AlVZnO₄ in Imma | HSEsol | maximum atom-resolved spin moment 1.651 μ_B
CuAsF₅ in C2/c, isolated sheet, 1-layer | HSE06+D3 (remark: not the ground state) | maximum atom-resolved spin moment 0.825 μ_B
PtMnSe₄ in C2/m, isolated sheet, number of layers: 2 | r²SCAN (remark: not the ground state) | maximum atom-resolved spin moment 3.367 μ_B
VMnRbBr₆ (11-20) in P312, slab thickness = 6.7 Å | r²SCAN | maximum atom-resolved spin moment 4.468 μ_B
CuMn5S8 in I-4m2 | HISS | maximum atom-resolved spin moment 4.097 μ_B
Bi₂MnMgS₄Cl₂ (010) in C2/m, slab thickness = 5.7 Å | HSE06 (remark: not the ground state) | maximum atom-resolved spin moment 4.562 μ_B
trirutile Ta₂NiO₆ | HLE16 | maximum atom-resolved spin moment 1.523 μ_B [measured: ordered moment = 1.93 μB (tri-rutile, for Ni, 2 K, neutron powder diffraction)]
AlScO₃ perovskite, Hf(Al), 1-in-8 replacement | PBEsol (remark: doubtful: differences from other cells or methods may come from unequal k-meshes, smearings or other settings) | maximum atom-resolved spin moment 0.148 μ_B
BiMnSe₂I in C2/m, Si(Bi), doped with 25% silicon | TASK (remark: not the ground state) | maximum atom-resolved spin moment 4.509 μ_B
2H-SnS2 in P-3m1, Bi substituting for Sn, 1 in 9 | r²SCAN+rVV10 | maximum atom-resolved spin moment 0.085 μ_B
PdFr₂H₆ in Fm-3m, neutral Hᵢ, 36 atoms per supercell | r²SCAN+D3(BJ) (remark: doubtful: differences from other cells or methods may come from unequal k-meshes, smearings or other settings) | maximum atom-resolved spin moment 0.841 μ_B
H₂MnOCl₂ (100) in Pnma, slab thickness = 4.4 Å | HSE12 | maximum atom-resolved spin moment 4.611 μ_B